Simulation summary

At the GGA-PBEsol level, perovskite CaMnO₃ (space group Pnma) (remark: not the ground state) shows a formation energy from the elements of -2.4 eV/atom. Experimentally, it has a formation enthalpy of -1238 kJ/mol (powder).
At the DFT-LDA level, a (11-20) film of GeTe (about 13 Å thick, with Pb for the outermost Ge) shows a valence band maximum below the vacuum level of 4.4 eV.
According to rSCAN, CoIrSi₂ (space group Pmn2₁) has a density of states within about 0.4 eV of the Fermi energy of 0.366 states/eV per atom.
At the GGA-PBEsol level, the O_Br defect in BBrN₂Sr₂ (space group R-3m) (1 of 4 replaced) shows a net μ_spin per cell of 1 Bohr magnetons and a largest local magnetic moment (spin contribution) of 0.221 Bohr magnetons.